Calculated properties

compound  symmetry  case  method  remark  result  experimental value
rock-salt CrN  Fm-3m  -  LDA  without LO-TO splitting  highest phonon wavenumber at q = 0 (without LO–TO splitting) 322 cm-1  CrN (Fm-3m): highest zone-centre phonon 403 cm⁻¹ (film, 300 K, far-infrared ellipsometry)
CaI2  No. 164  -  r2SCAN+D3  -  formation enthalpy -1.87 eV/atom  formation enthalpy -127.8 kcal/mol (CdI2 type, 298 K)
RbTi2(PO4)3  No. 167  -  HSE06+D3  -  elastic modulus C33 253 GPa; elastic modulus C44 91.2 GPa; elastic modulus C66 54.1 GPa  -
Tl4Ta2S11  No. 2  -  PBEsol  -  cell volume per atom 25.1 Å^3/atom  volume 25.74 Å³/atom (diffraction)
ZrSi2  Cmcm  -  optB88-vdW  -  B0 122 GPa  -
chalcopyrite ZnGeP2  I-42d  -  BLYP  the highest polar mode's  transverse optical phonon frequency at the Γ point 347 cm-1  -
MgAgAs-type ErPdSb  -  -  r2SCANh  -  cell volume per atom 22.9 Å^3/atom  -
BaSn5  P6/mmm  -  rVV10  -  longitudinal velocity of sound 2.92 km s⁻¹; transverse sound velocity vt 1.47 km s⁻¹; Debye temperature θD 153 K  Debye temperature 182.5 K (hexagonal, AlB2-derived variant, single crystal, calorimetric, relaxation heat capacity)
AuSe  No. 12  -  PBE  -  a 9.709 Å; unit cell dimension b 3.735 Å; unit-cell edge length c 6.428 Å; β 103.08 °  a = 8.363 Å (powder X-ray diffraction, on the paper's own axes)
EuIn2As2  No. 194  -  PBE+D3  -  a 4.223 Å; unit-cell edge length c 17.667 Å  a = 4.207, c = 17.889 Å (single crystal, single-crystal X-ray diffraction)
TlCl  No. 221  -  revPBE  -  computed E_gap 2.49 eV  band gap 3.2 eV (single crystal, luminescence excitation spectra)
FeO  Fm-3m  -  r2SCAN+U  -  cell volume per atom 10.4 Å^3/atom  volume 10.12 Å³/atom (298 K, diffraction)
β-FeB  -  -  vdW-DF-cx  -  net magnetization 0.56 Bohr magnetons per atom  saturation moment per atom 0.56 μB (extrapolated to 0 K)
Rh2S3  Pbcn  on the r2SCAN structure  B3LYP  -  computed E_gap 1.52 eV  band gap 0.8 eV (orthorhombic, thermal gap)
monoclinic TlGaSe2  C2/c  -  optB86b-vdW  it relaxed far from the starting structure  cell volume per atom 28.1 Å^3/atom  volume 28.00 Å³/atom (diffraction)
SrIn2As2  No. 194  -  BEEF-vdW  -  cell volume per atom 30.1 Å^3/atom  -
half-Heusler HfPtSn  -  -  r2SCAN0  -  computed E_gap 2.01 eV  -
CoTiO3  No. 148  -  r²SCAN  -  cell volume per atom 10.2 Å^3/atom  volume 10.27 Å³/atom (diffraction)
α-MoO3  Pnma  -  B3LYP  it relaxed far from the starting structure; without LO-TO splitting  highest phonon wavenumber at q = 0 (without LO–TO splitting) 1074 cm-1  highest zone-centre phonon 996 cm⁻¹ (298 K, b_u Mo-O stretch, infrared)
LiYbW2O8  No. 13  -  PBE+D3  -  net magnetization 0.08 Bohr magnetons per atom  -
trigonal LiNbO3  -  -  revPBE+D3  -  G (polycrystalline average) 63.1 GPa; Young's modulus of a randomly oriented polycrystal 160 GPa; polycrystalline Poisson's ratio ν 0.268; elastic modulus C11 203 GPa; elastic modulus C12 66.6 GPa; elastic modulus C13 68.0 GPa  shear modulus 66.2 GPa (trigonal, single crystal, 293 K, Hill average of single-crystal constants, adiabatic, resonance), Young's modulus 170 GPa, Poisson's ratio 0.25, C11 203 GPa (single crystal, constant field), C12 53 GPa (trigonal, single crystal, 298 K), C13 75 GPa (trigonal, single crystal, 293 K, ultrasonic)
theta-Fe4Al13  No. 12  -  LAK  in its own antiferromagnetic order  net magnetization 0.00 Bohr magnetons per atom  -
GdFeO3  Pnma  -  PBE+U, under hydrostatic pressure  -  B0 168 GPa  bulk modulus 182 GPa (GdFeO3-type perovskite, isothermal, from high-pressure compression)
monoclinic CuO  -  -  MS2  -  computed smallest direct gap 1.21 eV  -